First-principles data

- andalusite (Al2SiO5), -2.25% biaxial strain in the (001) plane: HSE06@PBE calculated band gap 6.73 eV [experimental value: unstrained Al2SiO5 (andalusite, Pnnm): band gap 9.2 eV (300 K, normal-incidence specular reflectance)]
- lead titanium oxide (Pm-3m, cubic), on the lattice of PbZrO3: SCAN calculated Eg^dir 2.066 eV
- L10 PtCo: PBE total magnetic moment per atom 1.10 μB per atom [experimental value: net moment 1.2 μB/atom]
- ZrHf2C2N (P3m1, trigonal): PET-MAD-S 1.6 (machine-learned potential) shear modulus (VRH average) 164.1 GPa, polycrystalline Young's modulus (Hill) 396.7 GPa, elastic modulus C11 441.5 GPa, elastic modulus C12 115.7 GPa, elastic modulus C13 129.2 GPa, elastic modulus C33 415.1 GPa
- In5Au2 (I4/mmm, tetragonal), at 8 GPa: r2SCAN (remark: doubtful) average DOS within approximately ±0.2 eV of the Fermi level 0.353 states/eV per atom
- InCu2ScO4 (P-3m1, trigonal): LDA E_form -2.01 eV/atom
- HgZn3STe3 (Pmm2, orthorhombic): LDA E_form -0.42 eV/atom
- Sn2Ag3Pd3 (Pmm2, orthorhombic): LDA average DOS within approximately ±0.2 eV of the Fermi level 0.379 states/eV per atom
- hexagonal barium titanium oxide (P63/mmc, hexagonal), -1% uniaxial strain along [1-100]: PET-MAD-S 1.6 (machine-learned potential) strain-induced change in total energy 0.951 meV per atom, σ (uniaxial, tension positive) -2.342 GPa
- Sn2Ge2STe3 (Cm, monoclinic), +1% biaxial strain in the (010) plane: PET-MAD-S 1.6 (machine-learned potential) atomic volume 29.0 Å3/atom
- ferroelectric LN: PBE static k value 36.8 [experimental value: static permittivity 28 (single crystal, 298 K, component along modulating field)]
- wurtzite aluminium phosphide, +2% biaxial strain in the (0001) plane, other dimensions held: revPBE+D3(BJ) (remark: without LO-TO splitting) highest phonon wavenumber at q = 0 (without LO–TO splitting) 429 cm⁻¹